DFT results

| compound | space group | system | expt. | functional | result |
|---|---|---|---|---|---|
| SnHgAg₂Se₂Te₂ | Fmm2 | - | - | LAK | theoretical energy gap 0.00 eV |
| L12 Pt₃Cr | Pm-3m | +2.25% (110) biaxial strain | unstrained Pt3Cr (Pm-3m): ordered moment = 2.88 μB (for Cr, polarized neutron diffraction) | PBEsol | density of states within about 0.2 eV of the Fermi energy 1.233 states/eV per atom; average Fermi velocity 2.877 10⁵ m/s; spin polarisation near the Fermi level 58.21 %; largest atomic spin magnetic moment 2.727 Bohr magnetons; strain energy 20.79 meV per atom; half-trace of the in-plane stress tensor (compression negative) 9.988 GPa |
| ZnMg₃Cd₂Te₆ | P1 | - | - | r2SCAN0 | theoretical energy gap 3.39 eV |
| AlMn | Pm-3m | +0.8% (110) biaxial strain | - | MACE-MPA-0 (machine-learned potential) | frequency of the lowest Γ-point optical mode (negative values denote imaginary frequencies) 255.1 cm⁻¹ |
| Pb₂GeSn | Pmm2 | - | - | HSE06 | bulk elastic modulus 38 GPa |
| Ca2TiPtO6 | I4/m | - | - | r²SCAN | V/N 11.4 Å3/atom |
| AlNbTi₆C₄ | P-6m2 | - | - | PET-MAD-S 1.6 (machine-learned potential) | GH 50.71 GPa; E_VRH 137.8 GPa; elastic constant C11 249.6 GPa; elastic constant C12 167.1 GPa; elastic constant C13 84.32 GPa; elastic constant C33 298.5 GPa |
| gahnite (Al₂ZnO₄) | - | - | thermal conductivity = 27.3 W/(m K) (ceramic, 97.0% dense, xenon flash) | PBEsol | frequency of the lowest Γ-point optical mode (negative values denote imaginary frequencies) 188.9 cm⁻¹; isotropic average of the lattice thermal conductivity tensor at 300 K 29.12 W/m·K; orientation-averaged phonon thermal conductivity at 300 K for isotopically pure material 29.93 W/m·K |
| Hg₄Cd₂STe₅ | P3m1 | +0.5% [1-100] uniaxial strain | - | r2SCAN+SOC | V/N 33.6 Å3/atom |
| K₂S₂O₅ | P2₁/m | -0.75% (001) biaxial strain | unstrained K2S2O5 (P21/m): volume = 17.50 Å³/atom (diffraction) | HSE06 | V/N 18.1 Å3/atom |
| GdNaSe₂ | R-3m | -2.4% (0001) biaxial strain | - | HSE06 | total magnetic moment per atom 1.75 Bohr magnetons per atom |
| Cs3SO4F | P-43m | - | - | r²SCAN | electron band mass 0.47 m_e |